We ran r2SCAN+D3(BJ) on Ti2SnPtSe8 (P2/m) and found that its V/N is 23 Å3/atom.
We ran DFT-LDA on NbAl2Mn3 (P4/mmm) (constrained to the HfAl2Mn3 lattice) (remark: doubtful: it relaxed to a cell whose proportions differ from the given one's by over 8%) and found that its mean density of states in a window of roughly ±0.2 eV centred on EF is 0.948 states/eV per atom, its spin polarization near the Fermi level is -75.89 % and its highest spin magnetic moment among all atomic sites is 1.756 Bohr magnetons.
We ran r2SCAN meta-GGA on Cd3Be2Se2Te3 (R3m) and found that its electron effective mass is 0.16 mₑ.
We ran r2SCAN meta-GGA on ZrZnGa (C2/m) and found that its E_form is -0.6 eV atom⁻¹.
We ran BLYP on Cu3Au-type VIr3 and found that its V/N is 15 Å3/atom. Experimentally, it has a volume of 13.83 Å³/atom (diffraction).
We ran LAK on MnNiCu2 (I-4m2) (remark: doubtful: it includes the strain energy of another functional's geometry) and found that its E_form is 0.0 eV atom⁻¹.
We ran r2SCAN meta-GGA on Rb2NaAlF6 (P-3m1) and found that its E_form is -3.4 eV atom⁻¹.
We ran r2SCAN meta-GGA on Sr6In2GaSi3 (C2) and found that its V/N is 31 Å3/atom.